DFT results

CuBe<sub>2</sub>GaTe<sub>4</sub> (I-42m); r²SCANh; calculated smallest direct gap 2.35 eV; density ρ 5.53 g/cm^3; energy relative to competing phases 18 meV atom⁻¹
α-B2O3 (P3121); HSE06; calculated smallest direct gap 8.71 eV
orthorhombic Ag<sub>2</sub>SO<sub>4</sub>; HSE06; calculated smallest direct gap 3.30 eV
K2Cd2Si2O7 (P-31m); PBE0; calculated smallest direct gap 5.50 eV; calculated electronic band gap E<sub>g</sub> with SOC included 5.10 eV; density ρ 4.60 g/cm^3; energy relative to competing phases 22 meV atom⁻¹
thorite (ThSiO<sub>4</sub>); HSE06; calculated smallest direct gap 7.00 eV
Cd2MnTe3 (P3m1); HSE06; calculated smallest direct gap 2.01 eV; calculated electronic band gap E<sub>g</sub> with SOC included 1.82 eV
GaAlAsP (R3m); HSE06; calculated smallest direct gap 2.07 eV; calculated electronic band gap E<sub>g</sub> with SOC included 1.98 eV; density ρ 3.88 g/cm^3; energy relative to competing phases 34 meV atom⁻¹
TlBr<sub>2</sub> (Pnna); HSE06; calculated smallest direct gap 3.04 eV; density ρ 5.09 g/cm^3; energy relative to competing phases -27 meV atom⁻¹
SrZr(BO<sub>3</sub>)<sub>2</sub> (R-3); HSE06; calculated smallest direct gap 6.53 eV; calculated electronic band gap E<sub>g</sub> with SOC included 6.53 eV; density ρ 4.01 g/cm^3; energy relative to competing phases -5 meV atom⁻¹
CaGe<sub>3</sub>Se<sub>4</sub> (Pm); HSEsol; calculated smallest direct gap 0.82 eV; calculated electronic band gap E<sub>g</sub> with SOC included 0.80 eV; density ρ 5.06 g/cm^3; energy relative to competing phases 58 meV atom⁻¹
Ga<sub>2</sub>Si<sub>2</sub>O<sub>7</sub> (P2<sub>1</sub>/c); HSE06; calculated smallest direct gap 5.89 eV; calculated electronic band gap E<sub>g</sub> with SOC included 5.85 eV
Cu<sub>4</sub>ZrTe<sub>4</sub> (P-43m); HSE06; calculated smallest direct gap 2.28 eV
BaHfN<sub>2</sub> (P4/nmm); r2SCAN; calculated smallest direct gap 1.69 eV [measured: smallest direct gap = 2.18 eV (298 K, diffuse reflectance)]
Li<sub>2</sub>HgSiTe<sub>4</sub> (I-42m); HSE06; calculated smallest direct gap 1.61 eV; calculated electronic band gap E<sub>g</sub> with SOC included 1.33 eV; density ρ 5.14 g/cm^3; energy relative to competing phases 5 meV atom⁻¹
CNI (R3m); HSE06+D3; calculated smallest direct gap 5.72 eV; density ρ 3.37 g/cm^3; energy relative to competing phases 631 meV atom⁻¹
Gd<sub>3</sub>CdAlS<sub>7</sub> (P6<sub>3</sub>); HSE06; calculated smallest direct gap 3.31 eV
KTlGeSe3 (C2/m); HSE06; calculated smallest direct gap 2.17 eV
half-Heusler TiNiSn (F-43m); HSE06; calculated smallest direct gap 1.59 eV
CsTmHgS3 (Cmcm); HSE06 (remark: 4f levels left out); calculated smallest direct gap 3.06 eV; calculated electronic band gap E<sub>g</sub> with SOC included 3.04 eV
BeSiBiP (Cc); r2SCAN; calculated smallest direct gap 0.67 eV
MgCd<sub>2</sub>O<sub>3</sub> (P-3m1); HSEsol; calculated smallest direct gap 2.15 eV; density ρ 7.17 g/cm^3; energy relative to competing phases 50 meV atom⁻¹
quartz-type BPO<sub>4</sub>; HSE06; calculated smallest direct gap 9.50 eV
CsNaTiO<sub>3</sub> (Cmcm); HSE06; calculated smallest direct gap 5.30 eV; calculated electronic band gap E<sub>g</sub> with SOC included 5.24 eV; density ρ 4.37 g/cm^3; energy relative to competing phases 12 meV atom⁻¹
HgZnTeS (R3m); r²SCAN+rVV10; calculated smallest direct gap 0.07 eV